Computed values

- pyrophanite (MnTiO3): r²SCANh formation energy -2.90 eV atom⁻¹; vs experimental value: formation enthalpy = -1359 kJ/mol (298 K, Kubaschewski's thermochemical tables)
- beryllium aluminum oxide (BeAl6O10) [P21/c]: HSE06 hybrid DFT formation energy -3.12 eV atom⁻¹; vs experimental value: BeAl6O10 (phase not stated): formation enthalpy = -3.4306 eV/atom (298 K)
- FePS3 [C2/m]: LAK formation energy -0.43 eV atom⁻¹
- strontium indium oxide (SrIn2O4) [Pnma]: RPBE formation energy -1.77 eV atom⁻¹
- beta-K3AlF6 [I4/m]: DFT-LDA formation energy -3.40 eV atom⁻¹; vs experimental value: K3AlF6 (I41/a): formation enthalpy = -3358.1 kJ/mol
- demicheleite-(Cl) (BiSCl): r²SCANh formation energy -0.77 eV atom⁻¹; vs experimental value: formation enthalpy = -208 kJ/mol (give or take 0.023, at 298 K, from decomposition pressures)
- rutile MgF2 [P42/mnm]: SCAN formation energy -3.88 eV atom⁻¹; vs experimental value: formation enthalpy = -263.5 kcal/mol (single crystal, 298 K)
- 1T-GeI2: revPBE (remark: it relaxed far from the starting structure) formation energy -0.34 eV atom⁻¹; vs experimental value: formation enthalpy = -88.002 kJ/mol, or -0.30403 eV/atom (298 K)
- baghdadite (Ca3ZrSi2O9): revPBE formation energy -2.98 eV atom⁻¹
- Hg2SO4 [P2/c]: GGA-PBE formation energy -0.94 eV atom⁻¹; vs experimental value: formation enthalpy = -741.99 kJ/mol (298 K)
- D022 TaAl3: rVV10 formation energy -0.31 eV atom⁻¹; vs experimental value: formation enthalpy = -95.3 kJ/mol (298 K, Knudsen effusion mass spectrometry)
- OsSb2 [Pnnm]: revPBE+D3 formation energy -0.07 eV atom⁻¹; vs experimental value: formation enthalpy = -22.2 kJ/mol (powder, high-temperature direct synthesis calorimetry)
- hexagonal YAlO3 [P63/mmc]: r2SCAN meta-GGA formation energy -3.53 eV atom⁻¹; vs experimental value: YAlO3 (perovskite, Pnma): formation enthalpy = -1813.4 kJ/mol (298 K)
- Hf2InC MAX phase [P63/mmc]: BLYP formation energy -0.63 eV atom⁻¹
- L21 Cu2NiSn: GGA-PBE formation energy 0.04 eV atom⁻¹; vs experimental value: Cu2NiSn (alloy, Fm-3m): formation enthalpy = -56.39 kJ/mol (298 K, tin solution drop calorimetry)
- sulvanite-type Cu3NbS4: r²SCAN+D4 formation energy -0.70 eV atom⁻¹
- potassium tungsten oxide (K2WO4) [C2/m]: r2SCAN meta-GGA formation energy -2.37 eV atom⁻¹; vs experimental value: formation enthalpy = -1510.3 kJ/mol
- beta-CdP2 [P43212]: GGA-PBE formation energy -0.16 eV atom⁻¹
- 6H-perovskite Ba3ZnSb2O9: PBE0 formation energy -2.16 eV atom⁻¹
- TiOCl [Pmmn]: MS2 formation energy -2.52 eV atom⁻¹; vs experimental value: formation enthalpy = -180 kcal/mol, or -2.6 eV/atom (298 K)
- anatase TiO2 [I41/amd]: MS2 formation energy -3.19 eV atom⁻¹; vs experimental value: formation enthalpy = -224.6 kcal/mol, or -3.247 eV/atom (anatase, 298 K)
- KBO2 [R-3c]: optB88-vdW formation energy -2.51 eV atom⁻¹; vs experimental value: formation enthalpy = -994.96 kJ/mol (298 K)
- Cs2AgF4 [Cmce]: RPBE formation energy -2.03 eV atom⁻¹
- calcium fluoride (CaF2) [Fm-3m]: r²SCANh formation energy -4.28 eV atom⁻¹; vs experimental value: formation enthalpy = -1226.4 kJ/mol, or -4.2369 eV/atom (fluorite, 298 K)